| Compound | Space group | System | lab value | Functional | Remark | Result |
|---|---|---|---|---|---|---|
| YGa2AlN4 | P2/m | - | - | DFT (PBE) | - | conduction-band effective mass 0.15 m₀ |
| Ni5Te8 | P-3m1 | substitutional Zn on the Ni site (site 3 of 3), 1 out of 10 | - | DFT (PBE) | - | unit-cell parameter a 7.900 angstrom; lattice parameter c 5.313 angstrom; average bond length at the dopant site (8 nearest neighbors) 2.750 angstrom; relative change in mean atomic volume 0.857 % |
| Sn2AuAg4In5 | Cm | - | - | r2SCAN meta-GGA | - | average distance from Au to its 9 nearest neighbors 2.947 angstrom; average distance from Sn to its 9 nearest neighbors 3.123 angstrom |
| zinc-blende FeN | F-43m | (110) surface, 22.1 Å film | - | DFT (PBEsol) | doubtful | surface energy 1.7 J/m^2 |
| Na3Bi | Fm-3m | neutral Na vacancy defect (next to 4 Bi and 4 Na), 32-atom simulation cell, Bi-rich chemical potentials | - | DFT-LDA | doubtful: it includes the strain energy of another functional's geometry | defect formation enthalpy ΔHf 0.2 eV |
| CrSb2 | Pnnm | (010)-oriented surface, d_slab = 3.4 Å | - | DFT (PBEsol) | not the ground state | net magnetic moment μ 1.4 Bohr magnetons per atom |
| Si3GeSn2 | P3m1 | (11-20) surface, 8.4 Å film, hydrogen-capped | - | DFT (PBE) | - | centre-to-centre vertical distance between the film's highest and lowest atoms other than hydrogen 6.521 angstrom; closest contact distance among atoms other than hydrogen 2.380 angstrom |
| CoPdSi2 | P21 | (100)-oriented surface, d_slab = 13.8 Å | - | DFT (PBE) | - | E_vac − EF 4.7 eV |
| W | Im-3m | (110) surface, 9.0 Å film | work function 5.14 eV (single crystal, (110) face, 298 K) | DFT (PBE) | - | E_vac − EF 4.9 eV |
| HfTiSi2Ge2 | P2 | - | - | r2SCAN meta-GGA | - | cell volume per atom 16 Å³ per atom |
| Cs2Pd3S4 | Fmmm | - | a = 6.275 Å (diffraction, on the paper's own axes); Cs2Pd3S4 (C2/m): density 5.07 g/cm³ (X-ray) | DFT (PBEsol) | - | theoretical density 5.075 g/cm3; ⟨dNN⟩ 2.617 angstrom; unit-cell parameter a 6.265 angstrom; lattice parameter b 10.62 angstrom; lattice parameter c 14.04 angstrom; average distance from Pd to its 4 nearest neighbors 2.338 angstrom |
| ordered ZrAs1.25P0.75 | Pm | - | - | PW91 | - | density of states N(E) averaged over approximately EF ± 0.4 eV 0.179 states/eV per atom |
| Y6Fe3Cu | P-3 | - | - | MACE-MPA-0 (machine-learned potential) | - | formation energy from the elements 0.1 eV atom⁻¹ |
| Hg3O2Cl2 | P21/c | (001)-oriented surface, d_slab = 9.6 Å | - | PBE+D4 | doubtful: it includes the strain energy of another functional's geometry | surface energy 0.4 J/m^2 |
| Ni | I4/mmm | neutral H interstitial, under +1.5% of biaxial strain in the (001) plane, 27-atom cell, from the pure elements | - | SevenNet-l3i5 (machine-learned potential) | - | defect formation enthalpy ΔHf 0.1 eV |
| Cd8S4TeSe3 | P3m1 | - | - | PET-OMAD-S (machine-learned potential) | - | cell volume per atom 27 Å³ per atom |
| Ba2MgInSi2 | Pmm2 | - | - | DFT (PBEsol) | - | density of states N(E) averaged over approximately EF ± 0.4 eV 0.489 states/eV per atom |
| Ti3ZrCrN5 | Cm | - | - | LAK | doubtful: the k-mesh, or the interpolation on it, may be too coarse | density of states N(E) averaged over approximately EF ± 0.4 eV 0.397 states/eV per atom |
| B2 MnPd | Pm-3m | - | MnPd (CuAuI type, P4/mmm): ordered moment 4.4 μB (for Mn, 298 K, neutron diffraction) | DFT (PBEsol) | not the ground state | density of states N(E) averaged over approximately EF ± 0.2 eV 0.573 states/eV per atom; spin polarization P close to the Fermi level -53.85 %; maximum local spin moment 3.872 Bohr magnetons |
| Bi2AlRuO6 | R-3 | - | - | r2SCAN meta-GGA | doubtful | density of states N(E) averaged over approximately EF ± 0.4 eV 0.302 states/eV per atom; spin polarization P close to the Fermi level -91.26 % |
| BaSr3Hg2Bi4 | Cm | - | - | MACE-MPA-0 (machine-learned potential) | - | formation energy from the elements -0.7 eV atom⁻¹ |
| 4H-Ag | - | (0001)-oriented surface, d_slab = 16.9 Å | Ag (Fm-3m): mean surface energy 1.13 J/m² | SCC-DFTB (tight binding) | - | surface energy 1.1 J/m^2 |
| L11 NiCu | R-3m | (10-10)-oriented surface, d_slab = 4.3 Å | - | DFT (PBEsol) | - | E_vac − EF 4.9 eV |
| ordered PtGe0.5Si0.5 | Pmc21 | (010)-oriented surface, d_slab = 12.1 Å | - | DFT (PBE) | - | density of states N(E) averaged over approximately EF ± 0.2 eV 0.450 states/eV per atom |
| MgS | P63mc | (10-10) surface, 6.9 Å film | - | DFT (PBEsol) | - | ⟨dNN⟩ 2.374 angstrom; film thickness t from the outermost nuclear positions 6.707 angstrom; minimum nearest-neighbour distance 2.330 angstrom |
| ordered Mg0.5Zn0.5O | P3m1 | substitutional Mn on the Zn site (site 3 of 3), 11.1% Mn-doped | - | HSE06 hybrid DFT | - | calculated HOMO-LUMO gap 2.204 eV; net magnetic moment of the simulation cell (spin only) 5 Bohr magnetons; maximum local spin moment 4.023 Bohr magnetons |
| GeP3 | R-3m | (10-11)-oriented surface, d_slab = 15.4 Å | - | DFT (PBE) | - | E_vac − EF 4.4 eV |
| Sb8Te4SeS7 | Pm | - | - | PBE+D3(BJ) | - | theoretical density 5.600 g/cm3; ⟨dNN⟩ 2.632 angstrom; unit-cell parameter a 11.12 angstrom; lattice parameter b 3.983 angstrom; lattice parameter c 11.97 angstrom; lattice angle β of the conventional cell 90.32 degrees |
| ScCdAlO4 | R3m | - | - | DFT (PBE) | - | cell volume per atom 12 Å³ per atom |
| Si3CGe2 | I-4m2 | neutral C vacancy defect, simulation box of 30 atoms | - | DFT (PBEsol) | - | mean outward relaxation of the nearest neighbours around the defect -0.030 angstrom; largest displacement magnitude among host-lattice atoms 0.229 angstrom |
| HfZrTiS6 | R3 | sheet, 2 layers | - | rev-vdW-DF2 | - | E_vac − E_VBM 6.4 eV |
| Cd4SSeTe2 | P3m1 | neutral Te vacancy defect (site 1 of 2), simulation box of 32 atoms | - | DFT (PBE) | - | mean outward relaxation of the nearest neighbours around the defect -0.231 angstrom; largest displacement magnitude among host-lattice atoms 0.821 angstrom |